{"formula": "TiHf3CN3", "sg": "P4mm", "case": "(110) biaxial strain, ε = -1%", "xc": "DFT (PBE)", "V/N [Å³ per atom]": 11.3}
{"formula": "scandium aluminum nitride (Sc2AlN3)", "sg": "Immm", "xc": "SevenNet-l3i5+D3(BJ) (machine-learned potential)", "V/N [Å³ per atom]": 10.3}
{"formula": "cobalt nickel oxide (CoNi5O8)", "sg": "F-43m", "xc": "PBE+U", "V/N [Å³ per atom]": 10.1}
{"formula": "potassium cadmium zinc phosphide (K2CdZnP2)", "sg": "P-6m2", "xc": "PET-MAD-S 1.6 (machine-learned potential)", "V/N [Å³ per atom]": 26.0}
{"formula": "rock-salt InN", "sg": "Fm-3m", "measured": "InN (P63mc): volume = 15.39 Å³/atom (diffraction)", "xc": "rev-vdW-DF2", "V/N [Å³ per atom]": 13.1}
{"formula": "HgIn intermetallic", "sg": "R-3m", "case": "(0001) biaxial strain, ε = -2.4%", "measured": "unstrained HgIn (R-3m): volume = 24.25 Å³/atom (diffraction)", "xc": "DFT (PBEsol)", "V/N [Å³ per atom]": 23.8}
{"formula": "Ag6AsPS6", "sg": "R3", "case": "[0001] axis strained uniaxially by +1.2%", "xc": "r2SCAN meta-GGA", "V/N [Å³ per atom]": 21.5}
{"formula": "TaMo2CuAl7 intermetallic", "sg": "Cm", "xc": "DFT (PBE)", "V/N [Å³ per atom]": 15.2}
{"formula": "niobium oxide (NbO2)", "sg": "I4_1/amd", "measured": "NbO2 (I41/a): volume = 11.59 Å³/atom (diffraction)", "xc": "PET-OMAD-S (machine-learned potential)", "V/N [Å³ per atom]": 11.7}
{"formula": "silver zinc titanium oxide (Ag2ZnTiO4)", "sg": "P-3m1", "xc": "DFT (PBEsol)", "V/N [Å³ per atom]": 12.2}
{"formula": "nickel platinum silicide (NiPt3Si4)", "sg": "Pm", "case": "(100) biaxial strain, ε = +2%", "xc": "DFT (PBE)", "V/N [Å³ per atom]": 14.9}
{"formula": "Ge", "sg": "Fm-3m", "measured": "Ge (Fd-3m): volume = 22.63 Å³/atom (298 K, diffraction)", "xc": "PBE+rVV10L", "V/N [Å³ per atom]": 19.6}
{"formula": "ordered RuGe0.5Si0.5", "sg": "P2_1", "xc": "DFT (PBE)", "V/N [Å³ per atom]": 14.0}
{"formula": "titanium niobium nitride (Ti2NbN3)", "sg": "P-3m1", "case": "(0001) biaxial strain, ε = +0.8%", "xc": "PET-OMat-S (machine-learned potential)", "V/N [Å³ per atom]": 10.2}
{"formula": "RuIrCu6Al8 intermetallic", "sg": "Cmmm", "case": "[100] axis strained uniaxially by +0.5%", "xc": "MACE-MPA-0 (machine-learned potential)", "V/N [Å³ per atom]": 13.3}
{"formula": "Zn3Hg5S7Se", "sg": "P3m1", "case": "(11-20) biaxial strain, ε = -1%", "xc": "Stillinger-Weber (force field)", "V/N [Å³ per atom]": 23.1}
{"formula": "cobalt niobium sulfide (CoNb3S6)", "sg": "P6_322", "case": "(0001) biaxial strain, ε = +3%", "xc": "DFT (PBEsol)", "V/N [Å³ per atom]": 16.7}
{"formula": "ordered Ge0.1Si0.9", "sg": "I-4", "xc": "GFN1-xTB (tight binding)", "V/N [Å³ per atom]": 22.2}
{"formula": "lithium indium sulfide (LiInS2)", "sg": "P3m1", "measured": "LiInS2 (Pna21): volume = 22.43 Å³/atom (diffraction)", "xc": "PET-MAD-S 1.6 (machine-learned potential)", "V/N [Å³ per atom]": 22.9}
{"formula": "zinc-blende CdS", "sg": "F-43m", "case": "(001) biaxial strain, ε = -2%", "measured": "unstrained CdS (F-43m): volume = 24.81 Å³/atom (diffraction)", "xc": "DFT (PBE)", "V/N [Å³ per atom]": 25.8}
{"formula": "cubic antiperovskite Na3OI", "xc": "PET-OMAD-S (machine-learned potential)", "V/N [Å³ per atom]": 20.4}
{"formula": "cubic perovskite KGeI3", "xc": "DFT (PBEsol)", "V/N [Å³ per atom]": 39.3}
{"formula": "marcasite-type CoSe2", "measured": "CoSe2 (Pa-3): volume = 16.76 Å³/atom (diffraction)", "xc": "PET-OMat-S (machine-learned potential)", "V/N [Å³ per atom]": 17.3}
{"formula": "WMo3S8", "sg": "Pmm2", "case": "+2% biaxial strain in the (010) plane", "xc": "PBE+D3(BJ)", "V/N [Å³ per atom]": 17.9}